DFT results

Formula & Space group & Case & measured & Functional & Remark & Result \\
\hline
rock-salt cadmium(II) selenide & - & under uniaxial strain of +0.75% in the [001] direction & - & DFT-PBEsol & - & density of states within about 0.2 eV of the Fermi level 0.309 states/eV per atom; mean Fermi velocity 4.231 10⁵ m/s; energy relative to the unstrained cell 0.300 meV/atom; uniaxial stress, positive in tension 0.693 GPa \\
C38H40Cl6N6O2S2 & P-1 & at 1 GPa & - & DD-r²SCANH & - & theoretical band gap 1.16 eV \\
BeGeNa$_2$S$_4$ & I-4 & - & - & DFT-PBEsol & - & hole mass (harmonic mean over directions) 0.618 m_e; median energy of the optical transitions 6.089 eV \\
VAs$_2$ (vanadium diarsenide) & I4/mmm & - & - & vdW-DF3-opt1 & - & volume 15.4 Å³/atom \\
In5As2P2Sb & P1 & P1 order with 44% unlike pairs & - & MACE-MPA-0 (machine-learned potential) & - & volume 29.5 Å³/atom \\
Al$_7$As$_3$N$_3$Sb & Imm2 & - & - & DFT-PBEsol & - & density of states within about 0.4 eV of the Fermi level 0.133 states/eV per atom \\
CsF$_5$Pb$_2$ & I4/mmm & - & - & rev-vdW-DF2 & - & lattice constant a 4.751 Å; lattice constant c 13.86 Å; density 6.818 g/cm³; mean distance to the nearest neighbour 2.462 Å \\
MoSe2 & P-6m2 & at 4 GPa & MoSe2 (1H monolayer, P63/mmc): electron mass = 0.8 m_e (monolayer, temperature dependence of Shubnikov-de Haas oscillation amplitude) & HSE06+D3 & - & electron effective mass 0.46 m_e \\
CCdCr$_2$ & R3m & - & - & r²SCAN+rVV10 & - & formation energy 0.11 eV/atom \\
Hf3Mo2Se9Te & P3m1 & - & - & r²SCAN+rVV10 & - & formation energy -1.03 eV/atom \\
VO (vanadium(II) oxide) & I-4m2 & - & - & r²SCAN+SOC & - & magnetic moment 0.00 μB/atom \\
SeTeV$_3$ & Cmcm & - & - & r²SCAN+rVV10 & doubtful & density of states within about 0.2 eV of the Fermi level 0.776 states/eV per atom \\
PbSSe$_2$Zn$_2$ & P3m1 & - & - & DFT-PBEsol & - & formation energy -0.45 eV/atom \\
AlC$_4$LiN$_4$ & P-43m & - & - & hybrid DFT (HSE06) & doubtful & hole mass (harmonic mean over directions) 6.633 m_e \\
Al$_3$TaTi$_2$ & Cmmm & - & - & DFT-PBEsol & - & density of states within about 0.2 eV of the Fermi level 0.668 states/eV per atom \\
Ca2MnO3 & Immm & - & - & PBEsol+SOC & - & largest spin moment on one atom 4.356 μB; largest orbital moment on one atom, in size 0.001 μB \\
Pt$_3$S$_2$Se$_2$Te$_2$ & - & sheet, +2% in-plane biaxial strain & - & optB86b-vdW & - & theoretical band gap 0.98 eV \\
MoO$_6$V$_2$ & P-31m & same cell size and shape as Ta$_2$MoO$_6$ & - & DFT (r2SCAN) & - & mean distance to the nearest neighbour 2.059 Å; mean distance from the V site to its 6 nearest neighbours 2.060 Å \\
La$_4$Sn$_3$ & R-3 & same cell size and shape as La$_4$Zn$_3$ & - & DFT (r2SCAN) & - & mean distance to the nearest neighbour 3.180 Å; mean distance from the Sn site to its 14 nearest neighbours 3.552 Å \\
ordered Bi$_2$Se$_{1.5}$Te$_{1.5}$ & R-3m & - & - & HSE06+D3(BJ) & doubtful: it includes the strain energy of another functional's geometry & formation energy -0.32 eV/atom \\
CaO$_8$P$_2$Ti & C2/m & - & - & r²SCAN+rVV10 & doubtful & hole mass (harmonic mean over directions) 3.483 m_e \\
Ca2TiSnO6 & Fm-3m & on the lattice of Pb2TiSnO6 & - & r²SCAN+rVV10 & - & hole mass (harmonic mean over directions) 1.151 m_e \\
Cr$_3$Ge$_2$Ta$_3$ & R32 & - & - & TPSS & - & density of states within about 0.2 eV of the Fermi level 0.510 states/eV per atom \\
β-manganese(II) pyrovanadate & C2/m & under biaxial strain of -1.6% in the (001) plane & unstrained Mn2V2O7 (C2/m): volume = 12.85 Å³/atom (diffraction) & DFT (r2SCAN) & - & volume 12.2 Å³/atom \\
LuNiZn4 & F-43m & - & - & hybrid DFT (HSE06) & - & formation energy -0.17 eV/atom \\
Au$_2$CCoMg & P4/mmm & same cell size and shape as MgRh$_2$CoC & - & rev-vdW-DF2 & - & magnetic moment 0.20 μB/atom \\
Cu$_4$IrTa & F-43m & - & - & rSCAN & - & density of states within about 0.2 eV of the Fermi level 0.203 states/eV per atom \\
RhSi2 & Fm-3m & - & - & rMS-RPBEl & - & volume 15.1 Å³/atom \\
AlFe$_6$Ge & P4/mmm & - & - & hybrid DFT (HSE06) & - & volume 12.8 Å³/atom \\
Zn3Sb2 & P-3m1 & - & - & HSE12s & - & density of states within about 0.2 eV of the Fermi level 0.222 states/eV per atom \\
Al$_2$CaO$_6$Si & Cc & - & Al2CaO6Si (kushiroite, C2/c): density = 3.4 g/cm³ & hybrid DFT (HSE06) & - & lattice constant a 9.648 Å; lattice constant b 8.642 Å; lattice constant c 5.273 Å; density 3.429 g/cm³; mean distance to the nearest neighbour 1.763 Å; β of the conventional cell 106.0 ° \\
MoNi3 & Pm-3n & - & - & EAM (force field) & - & bulk modulus 151 GPa \\